First-principles data

* α-yttrium dicarbide: MACE-MPA-0 (machine-learned potential) mean atomic volume 14.0 Å³ per atom [experiment: volume = 13.95 Å³/atom (diffraction)]
* cubic cadmium sulphide in F-43m, +1.5% biaxial strain parallel to (001): PBEsol mean atomic volume 25.0 Å³ per atom [experiment: unstrained CdS (F-43m): volume = 24.81 Å³/atom (diffraction)]
* ZnTe in F-43m, +0.8% biaxial strain in the (001) plane: r²SCAN mean atomic volume 28.8 Å³ per atom [experiment: unstrained ZnTe (F-43m): volume = 28.22 Å³/atom (diffraction)]
* NbHfCN in P3m1: PBEsol mean atomic volume 11.2 Å³ per atom
* rock-salt titanium monocarbide in Fm-3m: r²SCAN mean atomic volume 10.1 Å³ per atom [experiment: volume = 10.13 Å³/atom (diffraction)]
* cubic rubidium selenide, +1.2% biaxial strain parallel to (001): r²SCAN mean atomic volume 44.1 Å³ per atom [experiment: unstrained Rb2Se (Fm-3m): volume = 42.97 Å³/atom (diffraction)]
* elpasolite ScNaK₂F₆ in Fm-3m: optB88-vdW mean atomic volume 15.0 Å³ per atom [experiment: volume = 15.20 Å³/atom (diffraction)]
* hexagonal hafnium diboride: PBEsol mean atomic volume 9.7 Å³ per atom [experiment: volume = 9.90 Å³/atom (diffraction)]
* Cu₂BeS₂ in I4/mmm: PBEsol mean atomic volume 14.0 Å³ per atom
* orthorhombic silicon disulfide, uniaxial strain ε = +3.6% along [100]: PBEsol+D3 mean atomic volume 23.0 Å³ per atom [experiment: unstrained SiS2 (Ibam): volume = 24.96 Å³/atom (diffraction)]
* zinc-blende aluminum arsenide in F-43m, under 8 GPa pressure: r²SCAN mean atomic volume 21.0 Å³ per atom [experiment: AlAs (F-43m) at ambient pressure: volume = 22.67 Å³/atom (diffraction)]
* B1 magnesia, -3.6% biaxial strain parallel to (111): rigid-ion Morse (force field) mean atomic volume 9.1 Å³ per atom [experiment: unstrained MgO (Fm-3m): volume = 9.34 Å³/atom (296 K, diffraction)]
* zinc-blende ZnS, uniaxial strain ε = +1% along [110]: r²SCAN mean atomic volume 19.6 Å³ per atom [experiment: unstrained ZnS (F-43m): volume = 19.84 Å³/atom (diffraction)]
* CdBa in Pm-3m: RPBE mean atomic volume 41.4 Å³ per atom
* wurtzite InN in P63mc, at 6 GPa: PBEsol mean atomic volume 14.9 Å³ per atom [experiment: InN (P63mc) at ambient pressure: volume = 15.39 Å³/atom (diffraction)]
* Ni₂CaP₂ in I4/mmm: PET-OMAD-S (machine-learned potential) mean atomic volume 13.8 Å³ per atom